When Br3CsHf (P63/mmc) is calculated with PET-OMat-S (machine-learned potential), the atomic volume is 34.7 Å³/atom.

We ran DFT (r2SCAN) on ZB AsGa and found that its atomic volume is 22.9 Å³/atom. Experiment gives it a volume of 22.59 Å³/atom (diffraction).